{"compound": "ZrTiO4", "space_group": "C2/m", "system": "(100) surface, 12.2 Å film", "expt.": "bulk ZrTiO4 (alloy, Pbcn): band gap = 3.65 eV (diffuse reflectance at room temperature)", "method": "DFT (PBEsol)", "computed band gap Eg [eV]": 3.37}
{"compound": "SrBiO2Br", "space_group": "Cmcm", "system": "(100)-oriented surface, 11.7 Å film", "method": "hybrid DFT (HSE06)", "computed band gap Eg [eV]": 2.72}